First-principles data

We ran GGA-PBE on orthorhombic CePtSi2 in Cmcm, No. 63 (under biaxial strain of +1% in the (100) plane) and found that its magnetic moment is 0.11 μB per atom. When rutile TiO2 (under biaxial strain of -0.75% in the (001) plane) is calculated with r²SCAN, the strain energy is 1.623 meV atom⁻¹ and the average in-plane stress (tensile positive) is -2.956 GPa. We ran GGA-PBEsol on HgZn3S4 in P3m1 (-0.75% biaxial strain in the (0001) plane) and found that its directionally averaged hole effective mass (harmonic mean) is 0.365 m₀. We ran r²SCAN on monoclinic TiWN in Cm, No. 8 and found that its shortest Ti–neighbor distance in the first coordination shell is 2.053 Å and its distance from titanium to the furthest atom in its first coordination sphere is 2.092 Å. We ran mBJ on Hg4TeSe3 in P-43m (+3% biaxial strain in the (001) plane) and found that its theoretical band-gap energy is 0.00 eV. When cubic perovskite LaAlO3 (+1.5% [111] uniaxial strain) is calculated with r²SCAN, the theoretical minimum direct band gap is 4.085 eV. As measured, unstrained LaAlO3 (R-3c) has a band gap of 5.6 eV (single crystal, optical measurement). We ran GGA-PBEsol on orthorhombic BAl3Sb4 in Pmm2, No. 25 (under an applied pressure of 1.5 GPa) and found that its cell length a is 3.821 Å, its b-axis length is 5.332 Å, its length of lattice vector c is 9.539 Å, its theoretical density is 4.945 g/cm^3, its ⟨d_NN⟩ is 2.523 Å and its shortest Sb–neighbor distance in the first coordination shell is 2.251 Å. We ran WC on cubic MnCoSn2 in Fm-3m, No. 225 (under biaxial strain of -0.8% in the (111) plane) (remark: not the ground state) and found that its D(E) averaged from about 0.2 eV below to about 0.2 eV above E_F is 1.271 states/eV per atom, its average electron speed at the Fermi level is 2.340 10⁵ m/s, its spin polarization near E_F is -58.04 % and its largest atomic spin magnetic moment is 2.664 Bohr magnetons.